DFT results

formula; symmetry; case; functional; remark; result; experiment
rhombohedral MgCdSiGeO₆; R3; -; PBE; -; hole effective mass (harmonic mean over directions) 2.174 m_0; -
tetragonal Mg₂HgZnO₄; P4mm; -; vdW-DF-cx; doubtful: it relaxed to a cell whose proportions differ from the given one's by over 8%; calculated Eg 0.00 eV; -
cubic TiCo₂Be; Fm-3m; -; PBEsol; doubtful; DOS near EF (about ±0.2 eV) 0.164 states/eV per atom; -
WMo3Te8; Imm2; +2.4% uniaxial strain along [001]; PBE; -; calculated Eg 0.81 eV; -
orthorhombic Cs₃KRb₂Cl₃Br₃; Cmm2; -; PET-OMat-S (machine-learned potential); -; V/N 36.5 A^3/atom; -
hexagonal SnVS₂Se₂; P-6m2; -; PBE+D3(BJ); -; magnetic moment per atom 0.14 Bohr magnetons per atom; -
trigonal SiSSe; P3m1; -; PBE+D3(BJ); -; "volumetric mass density 3.984 g/cc; mean nearest-neighbour (NN) spacing 2.375 Å; cell parameter a 3.376 Å; lattice parameter c 5.875 Å; Si-site bond length averaged over the 6 nearest neighbours 2.389 Å"; SiSSe (phase not stated): density = 2.67 g/cm³ (orthorhombic, shock-synthesised, X-ray density)
CdCl2; R-3m; +4.5% biaxial strain in the (0001) plane; LDA; -; calculated Eg 2.90 eV; unstrained CdCl2 (R-3m): band gap = 6.4 eV (single crystal, near-normal-incidence reflectance)
orthorhombic SnO; Pmn2₁; [001] axis strained uniaxially by +1%; PBE0@PBE; -; calculated minimum direct band gap 3.202 eV; unstrained SnO (P4/nmm): smallest direct gap = 2.5 eV
orthorhombic Ag₅CuSn₂; Pmm2; +3% (001) biaxial strain, out-of-plane dimension fixed; PBE; -; DOS near EF (about ±0.2 eV) 0.265 states/eV per atom; -
orthorhombic NaPbVO₄; Pnma; -; PBE+U; -; E_f -2.15 eV/atom; -
orthorhombic W₃MoGeSi₇; Amm2; -; r²SCAN; -; DOS near EF (about ±0.4 eV) 0.109 states/eV per atom; -
rhombohedral InAlSb₂; R3m; +1.5% (0001) biaxial strain; SCAN; -; average electron effective mass 0.03 m_0; -
hexagonal Mn₉InGa₂; P-62m; -; PBEsol; doubtful; "DOS near EF (about ±0.4 eV) 1.124 states/eV per atom; spin polarisation of the electronic states near the Fermi level -13.17 %; largest local magnetic moment (spin contribution) 0.974 μ_B"; -
hexagonal RhCo; P-6m2; +2% (0001) biaxial strain, out-of-plane dimension fixed; PBE; -; "mean nearest-neighbour (NN) spacing 2.619 Å; minimum distance from Rh to its nearest neighbors 2.619 Å; longest Rh bond length in the first coordination shell 2.713 Å"; -
trigonal Cu₂CdSnO₄; P-3m1; -0.5% (10-10) biaxial strain; PBEsol; -; "spin polarisation of the electronic states near the Fermi level -34.79 %; largest local magnetic moment (spin contribution) 0.175 μ_B; strain energy 0.511 meV atom⁻¹; mean in-plane stress σ∥ (positive = tensile) -0.970 GPa"; -
tetragonal GaAlP₂; P-4m2; +1.5% (001) biaxial strain; MACE-MPA-0 (machine-learned potential); -; V/N 21.1 A^3/atom; -
MnFeAs; P4/nmm; -; LAK; -; magnetic moment per atom 0.00 Bohr magnetons per atom; -
monoclinic ScGaAl₂O₆; Cm; -; PET-OMat-S (machine-learned potential); -; V/N 11.0 A^3/atom; -
cubic YGa₃; Pm-3m; with the lattice vectors of YAl₃; PBE; -; "C44 40.31 GPa; ν_VRH 0.265; polycrystalline P-wave velocity 4.400 km/s; transverse sound velocity vt of the polycrystalline aggregate 2.489 km/s; Debye temperature ΘD from the average sound velocity 307.1 K"; -
BaCaNb2O6; P4/mmm; -; PBEsol; -; E_f -2.89 eV/atom; -
trigonal BaSi₂; -; under +3% shear between [11-20] and [0001]; WC; -; "DOS near EF (about ±0.2 eV) 0.370 states/eV per atom; strain energy 3.690 meV atom⁻¹; shearing stress 1.593 GPa"; -
monoclinic RuNiSi₂; P2₁; +0.8% (100) biaxial strain; LDA; -; "cell parameter a 4.503 Å; unit cell dimension b 4.616 Å; lattice parameter c 4.575 Å; volumetric mass density 7.541 g/cc; mean nearest-neighbour (NN) spacing 2.359 Å; minimum distance from Si to its nearest neighbors 2.347 Å"; -
Ga2AlP3; R3; -; PBE; -; E_f -0.48 eV/atom; -